[DFT-PBEsol] β-cristobalite silica (space group #122), (100) biaxial strain, ε = +2.4%: volume per atom = 16 Å^3/atom [lab value: unstrained SiO2 (P3221): volume = 12.55 Å³/atom (diffraction)]
[DFT (r2SCAN)] W2Nb2C3 (space group C2/m): volume per atom = 12 Å^3/atom
[HSE06+D3] orthorhombic SiSe2 (silicon diselenide) (space group #72): volume per atom = 30 Å^3/atom [lab value: volume = 28.28 Å³/atom (diffraction)]
[CHGNet 0.3.0 (machine-learned potential)] orthorhombic barium metasilicate, at a pressure of 1.5 GPa: volume per atom = 16 Å^3/atom